Simulation summary

[DFT (r2SCAN)] BP3N6 in P63/m: net spin moment = 0.00 Bohr magnetons per atom
[DFT-PBEsol] MgPt₂ZnSn₂ in P4̄m2, wavelength: 633, thickness: 10: metric chroma (C*) = 32, α_sol (flat surface) = 26 %, VLT of a 10 nm film = 59 %, hyperbolic window width ΔE = 0.00 eV
[DFT (r2SCAN)] Nb5W in P2/m: heat of formation = -0.01 eV/atom
[DFT (r2SCAN)] RhPd₂H₂ in I4/mmm: average volume per atom = 9.8 Å³ per atom
[DFT (r2SCAN)] ScRhP in P6₃/mmc: calculated density = 5.98 g/cm³, formation energy ΔE_cp relative to the most competing phases = 173 meV/atom, cohesive energy E_c = 5.50 eV/atom, DOS at the Fermi level = 0.69 per eV per atom
[DFT-PBEsol] ScCoSi₂ in Cmcm, compare: mixture: PBEsol equilibrium volume = 14.55 Å³ per atom, formation energy calculated with the PBEsol functional = -0.778 eV/atom
[r2SCAN+D4] AgHgGaSe₃ in C222₁: average volume per atom = 25.5 Å³ per atom
[DFT (r2SCAN)] BaSiN2 in I-42d: total (electronic + ionic) dielectric constant = 24.1
[the Bethe-Salpeter equation (on r2SCAN's bands)] Sr₂CdWO₆ in P2₁/c, gap: G0W0: lowest singlet exciton binding energy from the Bethe–Salpeter equation = 1.166 eV, energy separation from S_1 to the first bright excitonic state = 401 meV, energy of the first non-dark singlet exciton relative to the lowest singlet = 286 meV, total oscillator strength f_tot of the first bright exciton = 0.47 per nm³, lowest bright exciton oscillator strength for optimally polarised light = 1.4 per nm³, E(S_1) − E(T_1) = 362.3 meV
[hybrid DFT (HSE06)] Ba₃Sc₂WO₉ in P3̄m1: calculated VBM–CBM gap = 3.96 eV
[r2SCAN+rVV10, an upper bound] Ag2InS2I in Pnma: ferroelectric switching barrier = 0.0 meV/atom
[DFT (r2SCAN)] CuSe (copper(II) selenide) in F4̄3m: calculated density = 5.89 g/cm³, cohesive energy E_c = 3.40 eV/atom, DOS at the Fermi level = 0.81 per eV per atom [measured: CuSe (P63/mmc): density = 5.99 g/cm³ (298 K), cohesive energy = 603 kJ/mol, or 3.12 eV per atom (heats of formation)]
[DD-r2SCANH with spin-orbit coupling] ZnGaAlSe₄ in I4̄: calculated VBM–CBM gap = 3.38 eV
[hybrid DFT (HSE06)] LiSrAlSb₂ in I4̄m2: calculated VBM–CBM gap = 0.79 eV
[DFT-PBEsol] La₃AcSb₂ in P4̄m2: average volume per atom = 32.9 Å³ per atom
[DFT (r2SCAN)] BaHf₂GeS₆ in Pmc2₁: heat of formation = -1.65 eV/atom
[DFT-PBEsol] CeThSi4 in P6/mmm: smallest principal value of the phonon-limited resistivity tensor at 300 K = 13.67 μΩ·cm, electrical resistivity anisotropy ratio (max/min) = 2.38, phonon-limited electrical resistivity at 77 K from the Ziman formula = 1.94 μΩ·cm, phonon-limited (1/ρ)(dρ/dT) at T = 300 K = 0.41 % per K, τ_Drude(300 K) = 18.2 fs, PBEsol plasma energy = 3.98 eV
[r2SCAN+rVV10] zinc blende manganese telluride: conduction-band density of states effective mass = 1.29 m_e, lightest principal electron mass = 1.33 m_e, largest principal value of the conduction-band effective mass tensor = 1.33 m_e, interband spacing to the next-higher band at the electron band edge = 0.36 eV, density of states effective mass of holes m_dh = 9.07 m_e, smallest principal effective mass of holes = 3.76 m_e [measured: MnTe (hexagonal, P63/mmc): hole mass = 0.47 m_e (5e+19 carriers per cm³, 77 to 240 K, p-type, from thermopower)]
[DFT (r2SCAN)] SrHF (strontium hydride fluoride) in P6̄2m: thermal pressure coefficient at 300 K (r2SCAN) = 4.08 MPa/K
[DFT (r2SCAN)] PdZr2Se4 in Pm: electron effective mass = 0.50 m_e
[DFT (r2SCAN)] Th₂GeAs in P4/mmm: average volume per atom = 27.8 Å³ per atom
[PBEsol, quasi-harmonic to first order] SrRu4As12 in Im-3: orientationally averaged linear TEC α at T = 300 K (GGA-PBEsol) = 8.6 ×10⁻⁶ K⁻¹, PBEsol mean coefficient of linear thermal expansion (CLTE) between 300 and 1000 K = 9.3 ×10⁻⁶ K⁻¹, GGA-PBEsol mean Grüneisen coefficient at 300 K = 1.58, isochoric thermal pressure coefficient at 300 K calculated with the PBEsol functional = 3.41 MPa/K
[hybrid DFT (HSE06)] CaSn2As2 in P-3m1: average volume per atom = 27.8 Å³ per atom
[r2SCAN+rVV10] Ba2CaLaSb3 in Cc: calculated min. direct gap = 0.97 eV
[r2SCAN+rVV10] K₂CuAuI₄ in Fmm2: average volume per atom = 36.9 Å³ per atom
[r2SCAN+D4] WS₄ in Cm: minimum splitting between the top two valence bands near the VBM = 0.31 eV, smallest principal effective mass of holes = 0.94 m_e, maximum eigenvalue of the hole effective-mass tensor = 4.34 m_e, splitting between the top two valence bands at the VBM = 0.34 eV, average in-plane m_e* = 0.33 m_e
[DFT (r2SCAN)] LiTi5N6 in C2/m: heat of formation = -1.83 eV/atom
[r2SCAN+rVV10] RbTe9 in C2, no spin: average volume per atom = 39.1 Å³ per atom
[r2SCAN, of the electrons alone, at long wavelengths] Ba₂TiS₄ in Pnma: birefringence = 0.106, refractive index n = 2.298
[DFT (r2SCAN)] MgCo₃SiB in P6̄2m, spin polarisation off: calculated density = 6.45 g/cm³, cohesive energy E_c = 4.75 eV/atom, DOS at the Fermi level = 0.22 per eV per atom
[hybrid DFT (HSE06)] InTe (indium monotelluride) in P6₃/mmc: calculated min. direct gap = 1.26 eV, calculated density = 5.21 g/cm³ [measured: InTe (P63/mmc): band gap = 1.8 eV (film, 2 layers, scanning tunnelling spectroscopy); InTe (tetragonal, I4/mcm): density = 6.29 g/cm³]
[DFT (r2SCAN)] NbO₂ (niobium dioxide) in P6₃/mmc (remark: the magnetic order is undecided): net spin moment = 0.00 Bohr magnetons per atom